DFT results

Calculations on jarandolite CaB$_3$O$_4$(OH)$_3$ with r²SCAN0 yield a net magnetization of 0.00 μB/atom.
Calculations on trigonal ScAlP$_2$ (P3m1) with r²SCAN+rVV10 yield a density of 2.77 g cm⁻³, an E$_{compound}$ − E$_{competing}$ phases of 241 meV atom⁻¹ and an atomization energy per atom of 4.74 eV/atom.
With DFT (r2SCAN), we obtain for the (201) surface of AuCd (P213) a surface energy per unit area of 0.74 J m-2.
Calculations on La3NiInS7 (P63) with hybrid DFT (HSE06) yield a calculated bandgap of 1.94 eV.
Calculations on monoclinic aluminum oxide (C2/m) with DFT (r2SCAN) yield an incompressibility of 117 GPa. As measured, Al2O3 (corundum, R-3c) has a bulk modulus of 257 GPa (isothermal).
Calculations on CoMoF7 (P-1) with r²SCAN+U+rVV10 (remark: the magnetic order is undecided) yield a net magnetization of 0.00 μB/atom.
With DFT (r2SCAN), we obtain for triclinic HfAlC (P$\bar{1}$) a density of 8.81 g cm⁻³, an E$_{compound}$ − E$_{competing}$ phases of 57 meV atom⁻¹, an atomization energy per atom of 6.54 eV/atom and a N(E$_F$) of 0.25 per eV per atom.
Calculations on In2CrTe6 (P1) with r²SCAN+rVV10 (remark: the magnetic order is undecided) yield a largest local moment of 3.19 μB, a magnetization of 0.00 T and an energetic preference for ferromagnetism over the lowest-lying alternative ordering of 0.0 meV per magnetic atom.
Calculations on tetragonal AlRuO$_4$ (P$\bar{4}$2$_1$m) with DFT (r2SCAN) yield a formation enthalpy of -1.99 eV/atom.
With DFT (r2SCAN), we obtain for trigonal NaFe$_3$Zr$_2$O$_9$ (P$\bar{3}$c1) a magnetisation with non-collinear order allowed of 0.00 T and a m$_{net}$ per magnetic atom (spins free to rotate) of 0.00 μB.
Calculations on a trigonal CrNb$_3$Se$_8$(0001) slab (P$\bar{3}$m1) with r²SCAN+rVV10 yield an E$_{vac}$ − E$_F$ of 5.21 eV.
Calculations on a tetragonal MoFe$_3$Al$_6$Si$_2$(001) slab (P4/mmm) with DFT (r2SCAN) yield a surface energy per unit area of 1.63 J m-2.
Calculations on the (331) surface of TiCo2As (Fm-3m) with DFT (r2SCAN) yield an E$_{vac}$ − E$_F$ of 4.43 eV.
With DFT (r2SCAN), we obtain for monoclinic gadolinium tantalate (P2$_1$/c) (remark: the magnetic order is undecided) a largest local moment of 6.85 μB, a magnetization of 0.00 T and an energetic preference for ferromagnetism over the lowest-lying alternative ordering of -1 meV per magnetic atom. Measurements on GdTaO4 (C2/c) find a saturation moment per atom of 1.147 μB (powder, saturating magnetisation at 2 K and 9 T).
Calculations on rhombohedral BaFe$_3$AsO$_7$ (R$\bar{3}$m) with r²SCAN+U yield a magnetisation with non-collinear order allowed of 0.00 T and a m$_{net}$ per magnetic atom (spins free to rotate) of 0.00 μB.
With DFT (r2SCAN), we obtain for tetragonal Zr$_2$TaSe (P4/nmm) an average volume per atom of 21.4 Å3/atom.